Simulation summary

Calculations on Mg6Ir2Ag [#164] with MACE-MPA-0 (machine-learned potential) yield a ΔEf of -0.28 eV atom⁻¹.

Calculations on In2Al5GaTe2Se2S4 [#8] with rVV10 yield a ΔEf of -0.64 eV atom⁻¹.

With r2SCAN, we obtain for La2Sc2N2O3 [#8] a ΔEf of -2.70 eV atom⁻¹.

Calculations on TiBi4 [#124] with HSE06 (remark: doubtful: it includes the strain energy of another functional's geometry) yield a ΔEf of -0.05 eV atom⁻¹.

Calculations on RbKN4 [#12] with r2SCAN+SOC (remark: doubtful: it includes the strain energy of another functional's geometry) yield a ΔEf of -0.19 eV atom⁻¹.

With SevenNet-l3i5 (machine-learned potential), we obtain for Bi2Al4O9 [Pbam] a ΔEf of -2.45 eV atom⁻¹.

Calculations on Fe6Ga4Si5Ge3 [#38] with HSE06 (remark: doubtful: it includes the strain energy of another functional's geometry) yield a ΔEf of 0.22 eV atom⁻¹.

Calculations on Mn2Fe5Ni7 [P4/mmm] with optB88-vdW (remark: doubtful: it includes the strain energy of another functional's geometry) yield a ΔEf of -0.02 eV atom⁻¹.

Calculations on SrCa3Ge2S8 [C2] with PBEsol yield a ΔEf of -1.39 eV atom⁻¹.

Calculations on VPt4S3Se7 [Cm] with r2SCAN+D3(BJ) yield a ΔEf of -0.51 eV atom⁻¹.

With PBEsol, we obtain for AuInSb [#156] a ΔEf of -0.07 eV atom⁻¹.

Calculations on Zr4TaS10 [#12] with r2SCAN (remark: doubtful: it includes the strain energy of another functional's geometry) yield a ΔEf of -1.67 eV atom⁻¹.

Calculations on ZrP2O6F2 [#164] with rVV10 yield a ΔEf of -2.81 eV atom⁻¹.

Calculations on Sc2AlIn3Te8 [C2/m] with r2SCAN yield a ΔEf of -0.73 eV atom⁻¹.

With MACE-MPA-0 (machine-learned potential), we obtain for BaSrCa2Sb2O [#107] a ΔEf of -1.69 eV atom⁻¹.

Calculations on Ti3NbFe2 [#123] with r2SCAN yield a ΔEf of -0.13 eV atom⁻¹.

Calculations on ZnCd3O8 [#148] with MACE-MPA-0 (machine-learned potential) yield a ΔEf of -0.74 eV atom⁻¹.

With WC, we obtain for lutetium(III) phosphate (LuPO4) [#125] a ΔEf of -2.92 eV atom⁻¹. Experiment gives LuPO4 (I41/amd) a formation enthalpy of -1956 kJ/mol (powder, 298.15 K, oxide-melt solution calorimetry).

Calculations on In2Al2BAs5 [Cm] with PET-OMat-S+D3(BJ) (machine-learned potential) yield a ΔEf of -0.12 eV atom⁻¹.

With rev-vdW-DF2, we obtain for InSn [#59] (remark: doubtful: it includes the strain energy of another functional's geometry) a ΔEf of 0.00 eV atom⁻¹.

Calculations on TaNbW2 [#216] with HSE06 yield a ΔEf of -0.06 eV atom⁻¹.

Calculations on YCoGe2 [Cmcm] with PBEsol yield a ΔEf of -0.72 eV atom⁻¹.

Calculations on Sc2ZnN [Cmcm] with MACE-MPA-0 (machine-learned potential) yield a ΔEf of -1.14 eV atom⁻¹.

Calculations on MgSc4AgZn2 [#166] with r2SCAN yield a ΔEf of -0.28 eV atom⁻¹.

With r2SCAN+rVV10, we obtain for AuIn6Bi2 [#10] (remark: doubtful: it includes the strain energy of another functional's geometry) a ΔEf of -0.04 eV atom⁻¹.

Calculations on SrBi2HfS6 [R3] with BEEF-vdW (remark: doubtful: it includes the strain energy of another functional's geometry) yield a ΔEf of -1.12 eV atom⁻¹.

With MACE-MPA-0 (machine-learned potential), we obtain for NiTa2S6 [#12] (remark: doubtful: it includes the strain energy of another functional's geometry) a ΔEf of -0.82 eV atom⁻¹.

Calculations on SrCa2Zn2 [I4/mmm] with MACE-MPA-0 (machine-learned potential) yield a ΔEf of -0.13 eV atom⁻¹.

With WC, we obtain for BaCaPb [#129] (remark: doubtful: it includes the strain energy of another functional's geometry) a ΔEf of -0.63 eV atom⁻¹.

Calculations on Cs2La2SnPbF12 [#143] with PET-MAD-S 1.6 (machine-learned potential) yield a ΔEf of -3.49 eV atom⁻¹.

Calculations on Sr3Rh4Zn2 [#12] with PBEsol yield a ΔEf of -0.30 eV atom⁻¹.

Calculations on Pt6Ni5P [#71] with BEEF-vdW (remark: doubtful: it includes the strain energy of another functional's geometry) yield a ΔEf of -0.10 eV atom⁻¹.